| Compound | Space group | Case | measured | Method | Average volume per atom [A^3/atom] |
|---|---|---|---|---|---|
| ordered Mg0.5Zn0.5Se | Fdd2, orthorhombic | - | - | hybrid DFT (HSE06) | 24.7 |
| PtCu5Al4 | P3m1, trigonal | under biaxial strain of -3.6% in the (0001) plane | - | SevenNet-l3i5 (machine-learned potential) | 13.3 |
| Pb3CdS2Se2 | R3m, rhombohedral | under biaxial strain of -0.75% in the (11-20) plane | - | DFT (PBEsol) | 25.2 |
| BaCdPt | P4/nmm, tetragonal | - | - | DFT (PBEsol) | 26.3 |
| CdI2-type VTe2 | - | +1% axial strain in the [0001] direction | unstrained VTe2 (C2/m): volume 24.47 Å³/atom (diffraction) | rev-vdW-DF2 | 24.9 |
| NaCl-type LuBi | - | - | - | vdW-DF2 | 32.9 |
| Ti2GaC MAX phase | P6_3/mmc, hexagonal | under biaxial strain of +3% in the (11-20) plane | - | DFT (r2SCAN) | 14.3 |
| Au2Al3 | P-3m1, trigonal | - | - | hybrid DFT (HSE06) | 17.6 |
| Sc8ZrC6 | R-3, rhombohedral | under 1.5 GPa | - | DFT (r2SCAN) | 16.1 |
| Mg8Pt4Pd2ZnIn | P2/m, monoclinic | - | - | DFT (r2SCAN) | 16.3 |
| MgGeN2 | R-3m, rhombohedral | +1% axial strain in the [1-100] direction | - | WC | 9.8 |
| Nb3Pd4 | I4/mmm, tetragonal | - | - | SG4 | 15.9 |
| SrNiSn2Ge | I4mm, tetragonal | - | - | PET-OMat-S (machine-learned potential) | 23.2 |
| Mg3Nb6O11 | P-3m1, trigonal | under biaxial strain of -1.5% in the (0001) plane | unstrained Mg3Nb6O11 (P-3m1): volume 11.80 Å³/atom (diffraction) | DFT (r2SCAN) | 11.6 |
| ordered Hf0.5Ti0.5Pd2 | Pmma, orthorhombic | - | - | DFT (PBEsol) | 15.6 |
| Mg4Nb2Se9 | P6_3/m, hexagonal | - | - | DFT (r2SCAN) | 23.9 |